Calculated properties

Compound & Space group & System & Functional & Remark & Result & observed \\
\hline
Se2 Si1 & Ibam & at 6 GPa & HSE06+D3 & - & calculated minimum vertical band gap 2.610 eV; median energy of optical transitions 6.931 eV & - \\
Hg2GeSiP4 & I-4 & - & optB88-vdW & - & calculated minimum vertical band gap 0.284 eV & - \\
AlGaTe2 & Cm & +1.5% biaxial strain in the (001) plane & HSE06+D3 & - & calculated minimum vertical band gap 1.448 eV; hole eff. mass (directional harmonic avg.) 0.317 m_e; strain energy 3.331 meV per atom; avg. in-plane stress (+ = tension) 1.215 GPa & - \\
Ba2 O5 Sc2 & Pbam & at 4 GPa & HSE06 hybrid DFT & - & calculated minimum vertical band gap 4.429 eV; median energy of optical transitions 10.36 eV & - \\
C$_{4}$H$_{6}$N$_{4}$O$_{3}$S$_{2}$ & P$\bar{1}$ & - & HSE06+D3 & - & calculated minimum vertical band gap 4.605 eV; hole eff. mass (directional harmonic avg.) 7.030 m_e & - \\
Br2 Cs1 Cu1 I1 & I4/mmm & - & HSE06 hybrid DFT & doubtful & calculated minimum vertical band gap 0.717 eV & - \\
Au1 C6 F5 & Cmcm & - & DFT-LDA & - & calculated minimum vertical band gap 2.597 eV & - \\
O3 Pb1 Sr1 & R$\bar{3}$c & - & AM05 & - & calculated minimum vertical band gap 0.631 eV & O3 Pb1 Sr1 (Pnma): band gap = 1.76 eV (optical) \\
Ag1 S1 Sc1 Se2 Sr1 & Cmcm & - & GW (G₀W₀@HSE06) & - & calculated minimum vertical band gap 2.741 eV & - \\
C1 O2 & R$\bar{3}$c & at 2 GPa & HSE06+D3 & - & calculated minimum vertical band gap 8.667 eV & - \\
As1 B4 P3 & P3m1 & +3.6% shear strain between [11-20] and [1-100] & r2SCANh & - & calculated minimum vertical band gap 2.737 eV & - \\
Hg4 Mg1 Te8 Zn3 & P3m1 & - & HSE06 hybrid DFT & - & calculated minimum vertical band gap 0.830 eV & - \\
Ba1 F6 Ni1 & R$\bar{3}$m & +1.5% biaxial strain in the (0001) plane & HSE06 hybrid DFT & - & calculated minimum vertical band gap 4.003 eV; hole eff. mass (directional harmonic avg.) 3.651 m_e; strain energy 1.130 meV per atom; avg. in-plane stress (+ = tension) 1.287 GPa & - \\
H1 La2 Li1 O3 & Immm & +3% shear strain between [100] and [010] & HSE06 hybrid DFT & - & calculated minimum vertical band gap 4.008 eV; hole eff. mass (directional harmonic avg.) 0.893 m_e; strain energy 2.193 meV per atom; shear component of the stress tensor 1.915 GPa & - \\
Hf1 Pb1 S3 & Pm$\bar{3}$m & - & MS2 & - & calculated minimum vertical band gap 1.115 eV & - \\
Al1 Cl6 Sb1 & C2/m & -1% biaxial strain in the (010) plane & HSE06+D3 & - & calculated minimum vertical band gap 4.603 eV; strain energy 0.216 meV per atom; avg. in-plane stress (+ = tension) -0.066 GPa & - \\
Mo1 O9 Sr3 Y2 & P$\bar{3}$m1 & - & evGW0@r2SCAN & - & calculated minimum vertical band gap 3.986 eV & - \\
AgC$_{5}$N$_{6}$H$_{3}$ & P2$_{1}$/c & - & DD-r2SCANH & - & calculated minimum vertical band gap 4.342 eV & - \\
Al12 Fe1 Ru3 & Amm2 & - & HSE06 hybrid DFT & - & calculated minimum vertical band gap 1.243 eV & - \\
wurtzite InAs & P63mc & - & HSE06 hybrid DFT & - & calculated minimum vertical band gap 0.192 eV & InAs (wurtzite, P63mc): band gap = 0.44 eV (nanostructure, 300 K, polarized photocurrent spectroscopy) \\
ordered Sn$_{0.125}$Si$_{0.875}$ & P$\bar{4}$m2 & - & PBE0@PBE & - & calculated minimum vertical band gap 1.469 eV & - \\
ilmenite-type ZnSnO3 & R-3 & +1% uniaxial strain along [0001], other dimensions held & r2SCAN meta-GGA & - & calculated minimum vertical band gap 2.192 eV & unstrained ZnSnO3 (R-3): band gap = 3.7 eV (powder, optical absorption) \\
BaPbAl4Se4Te4 & C222 & on the lattice of BaCaAl4Se4Te4 & evGW0@r2SCAN & - & calculated minimum vertical band gap 2.845 eV; median energy of optical transitions 5.489 eV & - \\
B2 Ba1 Ga2 O7 & Cmcm & -3% biaxial strain in the (001) plane & HSE06 hybrid DFT & - & calculated minimum vertical band gap 6.106 eV; strain energy 16.71 meV per atom; avg. in-plane stress (+ = tension) -7.158 GPa & - \\